First-principles data

| formula | space group | system | theory | remark | result | experimental value |
|---|---|---|---|---|---|---|
| alpha-N | Pa-3, no. 205 | at 4 GPa | HSE06+D3 | - | computed smallest direct gap 8.957 eV | N2 (Pa-3): optical gap 8.5 eV (film, 6 K, VUV absorption) |
| MoW3Te8 | Imm2 | +2% biaxial strain in the (010) plane | PBE0 | - | computed smallest direct gap 1.810 eV | - |
| Al8N2AsP3Sb2 | C2, no. 5 | on the lattice of Ga8N2AsP3Sb2 | r2SCANh | - | computed smallest direct gap 1.749 eV; median energy of the optical transitions 5.157 eV | - |
| Ag2Al2S3Te | C2, no. 5 | +1.6% uniaxial strain along [001] | HSE06 | - | computed smallest direct gap 2.662 eV; energy relative to the unstrained cell 0.721 meV/atom; uniaxial stress, positive in tension 0.634 GPa | - |
| tin mercury selenide SnHgSe2 | I-42d, no. 122 | - | HSE06 | - | computed smallest direct gap 1.528 eV; hole mass (harmonic mean over directions) 0.887 m_e | - |
| TlSeO2F | P21/m, no. 11 | on the lattice of KSeO2F | HSE06 | - | computed smallest direct gap 3.606 eV | - |
| C8H6N2O2S4 | P-1, no. 2 | at 1.5 GPa | HSE06+D3 | - | computed smallest direct gap 1.825 eV; hole mass (harmonic mean over directions) 0.668 m_e | - |
| strontium lead selenide Sr4PbSe5 | I4/mmm, no. 139 | - | HSE06 | - | computed smallest direct gap 1.822 eV | - |
| NaAlSiO4 | I-4, no. 82 | - | DSH | - | computed smallest direct gap 9.468 eV | - |
| sodium scandium oxide NaScO2 | R-3m, no. 166 | on the lattice of NaYbO2 | r²SCAN | - | computed smallest direct gap 4.927 eV | - |
| rhombohedral KNbO3 | R3m, no. 160 | +2.25% shear strain between [11-20] and [1-100] | HSE06 | - | computed smallest direct gap 4.787 eV; energy relative to the unstrained cell 1.490 meV/atom; shear stress 1.601 GPa | - |
| tetragonal perovskite BaTiO3 | - | - | LDA | - | computed smallest direct gap 2.095 eV | smallest direct gap 3.05 eV (298 K, optical absorption) |
| cadmium tin sulfide Cd4SnS5 | R-3m, no. 166 | - | r²SCAN | doubtful: the gap is so narrow that the bands may be crossed or inverted | computed smallest direct gap 1.281 eV | - |
| CaO2 | I4/mmm | at 12 GPa | GLLB-SC | - | computed smallest direct gap 5.986 eV | - |
| Sr4PBiS | I4mm | - | v2-sregTM | - | computed smallest direct gap 0.738 eV | - |
| Cs3SbBr6 | Fm-3m | - | HSE06@PBE | - | computed smallest direct gap 3.599 eV | - |
| C26H16O2 | P21/c, no. 14 | +3% biaxial strain in the (010) plane | rev-vdW-DF2 | - | computed smallest direct gap 1.883 eV | - |
| ordered In0.625Ga0.375Te | P3m1, no. 156 | on the lattice of In5Ga3Se8 | r2SCAN+D3(BJ) | - | computed smallest direct gap 1.684 eV | - |
| Ag2CdSiS2Se2 | C2, no. 5 | +1.6% uniaxial strain along [010] | HSE06 | - | computed smallest direct gap 1.841 eV; hole mass (harmonic mean over directions) 1.026 m_e; energy relative to the unstrained cell 0.595 meV/atom; uniaxial stress, positive in tension 0.514 GPa | - |
| LiH2I | P21/m, no. 11 | +0.75% biaxial strain in the (001) plane | r2SCAN+D3(BJ) | - | computed smallest direct gap 5.323 eV | - |
| Hf2Pt2S6TeSe | P1 | on the lattice of Ti2Pt2S6TeSe | r2SCAN+D3(BJ) | - | computed smallest direct gap 0.700 eV | - |
| yttrium gold tin sulfide YAuSnS3 | Cmcm, no. 63 | - | PBEsol | - | computed smallest direct gap 0.835 eV | - |
| Bi4As2Se3 | P-3m1, no. 164 | -1.5% uniaxial strain along [1-100] | HSE06+D3 | - | computed smallest direct gap 0.747 eV; energy relative to the unstrained cell 1.804 meV/atom; uniaxial stress, positive in tension -1.274 GPa | - |
| tungsten selenide WSe2 | P-6m2, no. 187 | at 0.5 GPa | HSEsol | - | computed smallest direct gap 1.946 eV | WSe2 (P63/mmc): smallest direct gap 1.69 eV (as the energy of the A exciton, extrapolated to 0 K, by reflectance contrast spectroscopy, on a flake 20 nm thick) |